DFT-r2SCAN predicts that FeNa5O3 (space group Ama2) has a largest atomic moment of 2.51 μB, a magnetisation of 0.00 T and a lead of parallel spins over the best other order of -6 meV per magnetic atom.
r2SCAN+rVV10 predicts that Br3CrCs (space group C2/c) has a largest atomic moment of 3.51 μB, a magnetisation of 0.00 T and a lead of parallel spins over the best other order of -36 meV per magnetic atom.
r2SCAN+rVV10 predicts that TlCuFe2Te4 (space group Fmm2) has a largest atomic moment of 3.33 μB, a magnetisation of 0.00 T and a lead of parallel spins over the best other order of -312 meV per magnetic atom.
DFT-PBE predicts that CuAl2-type CrSb2 has a largest atomic moment of 2.24 μB, a magnetisation of 0.39 T, a size of the spin polarisation at Fermi level of 44 % and a lead of parallel spins over the best other order of 9 meV per magnetic atom. Experimentally, CrSb2 (I4/mcm) has a saturation moment per atom of 0.4 μB (saturation moment). Experimentally, CrSb2 (phase not stated) has an ordered moment of 1.94 μB (for Cr, 4 K, neutron diffraction).
r2SCAN+U gives AsF5MnSr3 (space group P4/nmm) a largest atomic moment of 4.21 μB, a magnetisation of 0.00 T and a lead of parallel spins over the best other order of -350 meV per magnetic atom.
DFT-r2SCAN predicts that FeNaO2 (space group I-42d) has a largest atomic moment of 3.52 μB, a magnetisation of 0.00 T and a lead of parallel spins over the best other order of -411 meV per magnetic atom. Measurements on FeNaO2 (R-3m) find a saturation moment per atom of 1.25 μB (in a saturating field, pulsed-field magnetization to 25 T). Measurements on FeNaO2 (β, Pna21) find an ordered moment of 4.2 μB (for Fe, 290 K).
DFT-r2SCAN predicts that NaO6OsU (space group P-31c) has a largest atomic moment of 1.19 μB, a magnetisation of 0.00 T and a lead of parallel spins over the best other order of -45.2 meV per magnetic atom.
DFT-r2SCAN predicts that double perovskite Nd2NiO6Ru (remark: 4f moments left out) has a largest atomic moment of 1.58 μB, a magnetisation of 0.00 T and a lead of parallel spins over the best other order of -23 meV per magnetic atom.
r2SCAN+rVV10 gives CaMnBi2 (space group P4/nmm) a largest atomic moment of 4.23 μB, a magnetisation of 0.00 T, a size of the spin polarisation at Fermi level of 0.0 % and a lead of parallel spins over the best other order of -265 meV per magnetic atom. Experimentally, it has an ordered moment of 3.68 μB (single crystal, for Mn, 50 K, single-crystal neutron diffraction).
DFT-HSE06 gives Cl3LiV (space group P6_322) a largest atomic moment of 2.44 μB, a magnetisation of 0.00 T and a lead of parallel spins over the best other order of -134 meV per magnetic atom.
r2SCAN+rVV10 gives MnNbO6Pb2 (space group Cm) a largest atomic moment of 3.18 μB, a magnetisation of 0.00 T and a lead of parallel spins over the best other order of -13 meV per magnetic atom.
DFT-PBE predicts that V2BO4 (space group F-43m) has a largest atomic moment of 1.10 μB, a magnetisation of 0.20 T, a size of the spin polarisation at Fermi level of 9 % and a lead of parallel spins over the best other order of 61 meV per magnetic atom.
DFT-r2SCAN gives Fe7NRh (space group P4_2/mmc) a largest atomic moment of 2.97 μB, a magnetisation of 2.29 T, a size of the spin polarisation at Fermi level of 8 % and a lead of parallel spins over the best other order of 140 meV per magnetic atom.
r2SCAN+U gives BiFe2O5Tl (space group P4/mmm) a largest atomic moment of 3.74 μB, a magnetisation of 0.00 T and a lead of parallel spins over the best other order of -270 meV per magnetic atom.
DFT-r2SCAN predicts that Fe2O6TcZn (space group R3) has a largest atomic moment of 3.80 μB, a magnetisation of 0.34 T and a lead of parallel spins over the best other order of -292 meV per magnetic atom.
DFT-PBE predicts that FeO4Ta (space group P2/c) has a largest atomic moment of 3.71 μB, a magnetisation of 0.00 T and a lead of parallel spins over the best other order of -85 meV per magnetic atom. As measured, FeO4Ta (P42/mnm) has an ordered moment of 2.96 μB (for Fe, 77 K).
DFT-r2SCAN gives Ag4EuSb2 (space group R-3m) a largest atomic moment of 6.86 μB, a magnetisation of 0.51 T, a size of the spin polarisation at Fermi level of 45 % and a lead of parallel spins over the best other order of 7 meV per magnetic atom. In the lab, Ag4EuSb2 (R-3m) shows a saturation moment per atom of 0.9857 μB (trigonal CaCu4P2-type, single crystal, in a saturating field, 2 K, VSM magnetisation).
DFT-r2SCAN predicts that Cs2CuF6Tl (space group Fm-3m) has a largest atomic moment of 1.12 μB, a magnetisation of 0.00 T and a lead of parallel spins over the best other order of -55.9 meV per magnetic atom.
r2SCAN+rVV10 predicts that Br11Cs7Mn2 (space group C2/m) has a largest atomic moment of 4.36 μB, a magnetisation of 0.00 T and a lead of parallel spins over the best other order of -54 meV per magnetic atom.
r2SCAN+U predicts that AlCrF5Hg2 (space group Cmmm) has a largest atomic moment of 2.98 μB, a magnetisation of 0.00 T and a lead of parallel spins over the best other order of -53 meV per magnetic atom.
DFT-PBE gives U2N2Se (space group P-3m1) a largest atomic moment of 1.49 μB, a magnetisation of 0.53 T, a size of the spin polarisation at Fermi level of 94 % and a lead of parallel spins over the best other order of 1 meV per magnetic atom. Experiment gives it an ordered moment of 2.2 μB (for U, 4.2 K).
DFT-HSE06 predicts that CsCuF3 (space group I4/mcm) has a largest atomic moment of 0.79 μB, a magnetisation of 0.00 T and a lead of parallel spins over the best other order of -37 meV per magnetic atom.
DFT-r2SCAN gives Ba2EuTaO6 (space group Fm-3m) a largest atomic moment of 5.90 μB, a magnetisation of 0.45 T and a lead of parallel spins over the best other order of 1 meV per magnetic atom.
DFT-r2SCAN predicts that SrMo6S8 (space group R-3) has a largest atomic moment of 0.16 μB and a size of the spin polarisation at Fermi level of 18 %.